- LaTaO4 [I41/amd]: PET-OMat-S (machine-learned potential) (remark: without LO-TO splitting) highest zone-center phonon 873 cm-1 [measured: LaTaO4 (P21/c): highest zone-centre phonon 832 cm⁻¹ (polycrystal, 97.5% dense, infrared reflectivity fit)]
- Hf4ZrCu [P4/mmm]: SevenNet-l3i5 (machine-learned potential) (remark: without LO-TO splitting) highest zone-center phonon 128 cm-1
- Re3Si [Pm-3n]: HISS (remark: without LO-TO splitting) highest zone-center phonon 315 cm-1
- In2AlP2As [P-3m1]: PET-OMAD-S (machine-learned potential) (remark: without LO-TO splitting) highest zone-center phonon 257 cm-1
- MgAl2Te4 [P4/nbm]: MACE-MPA-0 (machine-learned potential) (remark: without LO-TO splitting) highest zone-center phonon 341 cm-1
- Ta5Ge [Cmmm]: hybrid DFT (HSE06) (remark: without LO-TO splitting) highest zone-center phonon 206 cm-1
- Sn3GeTe4 [Pm]: r2SCAN+rVV10 (remark: without LO-TO splitting) highest zone-center phonon 174 cm-1
- FeGa2Si [P6_3/mmc], -1.2% isotropic strain within the (0001) plane: DFT (PBEsol) (remark: without LO-TO splitting) highest zone-center phonon 401 cm-1
- Nb3Au2 [I4/mmm], uniaxially strained by +3% along [100]: DFT (PBEsol) (remark: without LO-TO splitting) highest zone-center phonon 245 cm-1
- Cd3Zn2S4Se [R3m]: MACE-MPA-0 (machine-learned potential) (remark: without LO-TO splitting) highest zone-center phonon 306 cm-1
- Hg2Cd4S3Se3 [P3m1]: Stillinger-Weber (force field) (remark: without LO-TO splitting) highest zone-center phonon 364 cm-1
- B11 TiCu, +3% (110) biaxial strain, out-of-plane dimension fixed: hybrid DFT (HSE06) (remark: without LO-TO splitting) highest zone-center phonon 294 cm-1
- Mg2Sc2Si2O [I4/mmm]: SevenNet-l3i5 (machine-learned potential) (remark: without LO-TO splitting) highest zone-center phonon 362 cm-1
- spinel Ni2GeO4: hybrid DFT (HSE06) (remark: without LO-TO splitting) highest zone-center phonon 771 cm-1
- Al4PAs3 [I-42m]: DFT (r2SCAN) (remark: without LO-TO splitting) highest zone-center phonon 409 cm-1
- FeNi5 [P-6m2]: DFT (r2SCAN) (remark: without LO-TO splitting) highest zone-center phonon 300 cm-1
- CoWN2 [P6_3mc]: DFT (PBEsol) (remark: not the ground state; without LO-TO splitting) highest zone-center phonon 811 cm-1
- Ba4Au [Pm-3m]: vdW-DF-C09 (remark: without LO-TO splitting) highest zone-center phonon 134 cm-1
- SnGeN2 [P6_3/mmc]: DFT (r2SCAN) (remark: without LO-TO splitting) highest zone-center phonon 749 cm-1
- Mg3Pb4S7 [R-3m], uniaxially strained by +2.25% along [0001]: DFT (PBEsol) (remark: without LO-TO splitting) highest zone-center phonon 325 cm-1
- Mg4ZnS5 [R3m], constrained to the Mg4ZnSe5 lattice: DFT (r2SCAN) (remark: without LO-TO splitting) highest zone-center phonon 357 cm-1
- β-HfMo2O8 [C2/c], -2% biaxial strain in the (001) plane: PET-MAD-S 1.6 (machine-learned potential) (remark: without LO-TO splitting) highest zone-center phonon 984 cm-1
- Re2CoAl3 [P4/mmm]: DFT (PBEsol) (remark: without LO-TO splitting) highest zone-center phonon 384 cm-1
- GaAl5N5As [R3]: DFT (r2SCAN) (remark: without LO-TO splitting) highest zone-center phonon 709 cm-1